Calculated properties

When RuCuAl in P4/nmm, No. 129 (in the FeCuAl lattice) is calculated with DFT-r2SCAN, the lowest Γ-point phonon frequency excluding acoustic modes (imaginary reported as negative) is 137.3 cm-1. We ran r2SCAN+rVV10 on K2InCoO4 in Cm (remark: doubtful) and found that its conduction-band effective mass is 7.14 m₀. When unstrained CeO2 (cubic fluorite, Fm-3m) is measured, the smallest direct gap is 3.27 eV (powder, UV-vis absorption). We ran DFT-HSE06 on ceria (CeO₂) (uniaxially strained by +1.5% along [001]) and found that its calculated min. direct gap is 3.599 eV. When Be2Sn2P3As in C2 is calculated with DFT-r2SCAN, the lattice parameter a is 12.24 Å, the b lattice parameter is 5.458 Å, the lattice parameter c is 5.459 Å, the density is 4.299 g/cm³, the mean NN distance is 2.286 Å and the interaxial angle β in the conventional cell is 116.3 deg. We ran DFT-HSE06 on Sr₂Bi₂O₇ in Imma, No. 74 ((010) biaxial strain, ε = -0.5%) and found that its calculated band-gap energy is 1.80 eV. When CsRbV2N4 in F-43m is calculated with PET-MAD-S 1.6 (machine-learned potential), the lowest Γ-point phonon frequency excluding acoustic modes (imaginary reported as negative) is -66.43 cm-1. We ran HSE06+D3 on B₂Cl₃I₃ in P6̄, No. 174 (remark: without LO-TO splitting) and found that its highest optical phonon frequency at Γ is 952 cm-1. When Li3BrICl in Cc is calculated with DFT-r2SCAN, the highest phonon frequency at q = 0 for the cell used in the calculation is 365.5 cm-1 and the mixing enthalpy with respect to Imm2 Li₃BrI₂ and Imm2 Li₃BrCl₂ is 8.543 meV atom⁻¹.